Simulation summary

## Ti8C5 in R-3m, #166, P at the C position (PC) (site 2 of 3), 1 of 10 replaced
PBEsol results
lattice constant a: 6.186 Å
lattice constant c: 14.81 Å
mean distance from the doped site to its 6 nearest neighbours: 2.307 Å
change in volume per atom: 4.282 %

## diamond cubic Si in Fd-3m, (111) surface, 15.7 Å film, hydrogen-capped
PW91 results
ionization energy: 4.81 eV

## moncheite (platinum ditelluride), (10-10) surface, 7.0 Å thick film
PBE results
surface energy: 0.37 J/m²

## Au, (111) film, about 12 Å thick, with Ag for the outermost Au
r²SCAN results
remark: doubtful
work function: 4.54 eV

## germanium carbide, atomically thin sheet
r²SCAN results
computed widest gap near the Fermi level: 2.355 eV
computed gap between filled and empty levels: 2.355 eV

## MoWSi4 (010) surface in Cmmm, #65, 7.9 Å thick film
AM05 results
remark: doubtful: it includes the strain energy of another functional's geometry
surface energy: 2.75 J/m²

## IrReHf2 in Fm-3m, #225, neutral Ir on the Re site (IrRe), cell size N_atoms = 32
PBEsol results
mean outward shift of the defect site's first shell of neighbours: 0.010 Å
largest shift of a host atom: 0.010 Å

## LaCoO3 in R-3c
PBEsol results
volume: 10.8 Å³ per atom
measured: LaCoO3 (Pm-3m): volume 11.15 Å³/atom (diffraction)